At the r2SCAN level, B2 ScAg (No. 221) shows an E_form of -0.3 eV atom⁻¹. In the lab, it shows a formation enthalpy of -52.5 kJ/mol. At the r2SCAN level, Cu2GeTeS2 (Cc) shows a bulk modulus B0 of 69 GPa. According to HSEsol, MgHgCd2Se4 (No. 121) has a theoretical direct band gap of 1.51 eV, a theoretical energy gap including spin-orbit interaction of 1.39 eV, a mass density of 5.78 g cm⁻³ and a signed distance to the hull of all other phases (positive above) of 12 meV per atom. At the r2SCAN+rVV10, without spin-orbit coupling, averaged at 300 K, over all directions level, magnesia shows a mean hole effective mass mh* of 2.22 m_0. According to RPBE, a (001) slab of Sr7Pd4 (No. 12) has a DFT-RPBE adsorption energy E_ads of O of -1.68 eV, a DFT-RPBE adsorption energy E_ads of C of 3.24 eV and a RPBE adsorption energy difference E_ads(C) − E_ads(O) of 4.916 eV. According to r2SCAN+rVV10, TlNiS (I41/a) (remark: the magnetic order is undecided) has a total magnetic moment per atom of 0.3 μB per atom. According to r2SCAN, a neutral O vacancy in SrTiTeO6 (P-31c) (O-rich) has a formation enthalpy of 3.0 eV. At the r2SCAN level, ZrTiAl (No. 194) shows an E_form of -0.4 eV atom⁻¹. According to r2SCAN, TlBO2 (P41) has a volume per atom of 16 Å³ per atom. As measured, it has a volume of 15.91 Å³/atom (diffraction). At the r2SCAN level, Sc5As4S (Immm) shows a mass density of 4.63 g cm⁻³, a signed distance to the hull of all other phases (positive above) of 3 meV per atom, an atomization energy per atom of 5.17 eV atom⁻¹ and a total DOS at the Fermi energy of 0.20 per eV per atom. According to r2SCAN, a (001) slab of Hf2SiAs3 (No. 115) has a work function of 5.4 eV. According to r2SCAN+rVV10, a (10-10) slab of triazidoheptazine (No. 176) has a γ_surf of 0.2 J/m^2. According to PBEsol, a (110) slab of PtPb2 (No. 140) has a work function of 3.9 eV. At the r2SCAN level, LuZr5Ge4 (No. 38) shows a modulus of elasticity in shear of 78 GPa and an elastic modulus of 192 GPa. At the r2SCAN level, a (20-1) slab of Y15MoO18(O2)7 (No. 8) shows a γ_surf of 0.8 J/m^2. According to r2SCAN, Ti6AlSi (No. 187) has an E_form of -0.4 eV atom⁻¹. According to HSE06, pyrite-type GeN2 has a theoretical direct band gap of 4.38 eV and a theoretical energy gap including spin-orbit interaction of 3.86 eV. At the HSE06 level, BiAl(BO3)2 (No. 5) shows a theoretical energy band gap of 5.6 eV. At the r2SCAN level, a (201) slab of Sc4Se3S (No. 65) shows a work function of 2.9 eV. At the r2SCAN+rVV10 level, Co4Be3Ge (No. 123) shows a mass density of 7.55 g cm⁻³, a signed distance to the hull of all other phases (positive above) of -3 meV per atom, an atomization energy per atom of 4.67 eV atom⁻¹ and a total DOS at the Fermi energy of 0.32 per eV per atom. At the r2SCAN+rVV10 level, a (103) slab of NaCaAs (No. 129) (remark: perhaps lowered by a distortion) shows a γ_surf of 0.5 J/m^2. According to r2SCAN, the (001) surface of Co3Ge2Si (P1) has a molecular H2O adsorption energy (DFT, r2SCAN) of -0.65 eV. According to r2SCANh, Zn8Ga16Ge7N32Te (No. 121) (no spin) has a volume per atom of 11 Å³ per atom. At the r2SCAN+rVV10 level, In7VSe20 (No. 1) shows a modulus of elasticity in shear of 11 GPa and an elastic modulus of 27 GPa. At the r2SCAN level, TbNi4Si (No. 65) (remark: 4f moments left out) shows a total magnetic moment per atom of 0.0 μB per atom. At the RPBE level, the (110) surface of LaNi2Cu2Al (Cmmm) shows a DFT-RPBE adsorption energy E_ads of H of -0.70 eV, a DFT-RPBE adsorption energy E_ads of S of -2.54 eV and a RPBE adsorption energy difference E_ads(H) − E_ads(S) of 1.85 eV. At the r2SCAN+rVV10 level, wurtzite ZnTe (P63mc) shows an E_form of -0.5 eV atom⁻¹. Experiment gives ZnTe (F-43m) a formation enthalpy of -120 kJ/mol (298 K, thermochemical tables). According to learned potential, on a structure that it relaxed and DFT didn't, a (001) slab of Y2Co3Ru3B4 (No. 10) has a MLIP adsorption energy of H (MLIP-relaxed structure, no DFT relaxation) of -0.96 eV. According to r2SCAN+rVV10, Ag16Sn7WTe16Se8 (No. 6) has a total magnetic moment per atom of 0.0 μB per atom. At the r2SCAN level, Cu3Au2 (No. 83) shows an E_form of 0.0 eV atom⁻¹. At the r2SCAN level, a (011) slab of ditungsten trinitride (No. 8) shows a γ_surf of 2.4 J/m^2. At the r2SCAN level, Mo11RuSi24 (No. 1) shows a total magnetic moment per atom of 0.0 μB per atom.